PET-OMat-S (machine-learned potential) gives LaSrZn2Sn2 in P-3m1, no. 164 a volume of 27.8 Å³ per atom.

HSE predicts that Mn4Pt2LiCu in C222, no. 21 has a volume of 14.7 Å³ per atom.

rev-vdW-DF2 predicts that Sn3VSe3Te5 in P3m1, no. 156 has a volume of 27.5 Å³ per atom.

GGA-PBEsol gives In2CS in I-42d a volume of 20.4 Å³ per atom.

GGA-PBEsol gives Ge9Si in I-4 a volume of 22.6 Å³ per atom.

GGA-PBEsol gives TiMoN2 in Pmm2, no. 25 a volume of 9.6 Å³ per atom.

WC predicts that K2TlPO4 in Imm2, no. 44 has a volume of 17.2 Å³ per atom.

GGA-PBEsol predicts that Au3Zn8 in C2/m, no. 12 has a volume of 14.6 Å³ per atom.

r²SCAN+SOC predicts that Ruddlesden-Popper Ba2ZrO4 has a volume of 16.9 Å³ per atom. As measured, it has a volume of 17.16 Å³/atom (diffraction).

r²SCAN predicts that cubic inverse perovskite Ca3GeO (biaxial ε∥ = +1%, (001) plane) has a volume of 21.3 Å³ per atom. In experiments on unstrained Ca3GeO (Pm-3m), the volume is 21.14 Å³/atom (diffraction).

MACE-MPA-0 (machine-learned potential) gives Cs3TaO4 in I-42m, no. 121 a volume of 28.1 Å³ per atom.

HSE gives Mg2SnS4 in I-42m, no. 121 (biaxial ε∥ = +1.2%, (100) plane) a volume of 25.8 Å³ per atom.

GGA-PBEsol gives Fe3CoMnNi in P4mm (+0.8% biaxial strain in the (001) plane) a volume of 11.0 Å³ per atom.

HSE gives BAl2Sb2As in P3m1, no. 156 a volume of 23.9 Å³ per atom.

HSE predicts that RhGe2 in Fm-3m, no. 225 has a volume of 16.9 Å³ per atom.

SevenNet-0 (machine-learned potential) predicts that MoFeIr2 in Pmmm, no. 47 (remark: not the ground state) has a volume of 14.2 Å³ per atom.

PET-MAD-S 1.6 (machine-learned potential) predicts that BaLa2O4 in Cmcm (-0.75% uniaxial strain along [100]) has a volume of 18.2 Å³ per atom.

GGA-PBEsol gives Cu2ZnSnSe2Te2 in C2, no. 5 ([001] axis strained uniaxially by +2.25%) a volume of 25.4 Å³ per atom.

MACE-MPA-0 (machine-learned potential) predicts that Np3Se4 in I-43d, no. 220 has a volume of 23.4 Å³ per atom. Experiment gives Np3Se4 (I-43d) a volume of 24.56 Å³/atom (diffraction).

r²SCAN-L gives Cs2PbZn2S4 in C2/m, no. 12 (biaxial ε∥ = +1.6%, (001) plane) a volume of 28.2 Å³ per atom.

PET-OMat-S (machine-learned potential) predicts that tungstic oxide in P-421m, no. 113 ([001] axis strained uniaxially by -0.8%) (remark: doubtful) has a volume of 14.3 Å³ per atom. As measured, unstrained WO3 (P21/c) has a volume of 13.22 Å³/atom (diffraction).

PET-MAD-S 1.6 (machine-learned potential) predicts that ordered Hf0.2Zr0.8N in I4/mmm, no. 139 (biaxial ε∥ = -2.4%, (001) plane) has a volume of 11.6 Å³ per atom.

GGA-PBEsol gives LiAgTlAlS4 in I-4, no. 82 a volume of 21.9 Å³ per atom.

SevenNet-l3i5 (machine-learned potential) gives TaCoSi in R-3m, no. 166 a volume of 15.2 Å³ per atom.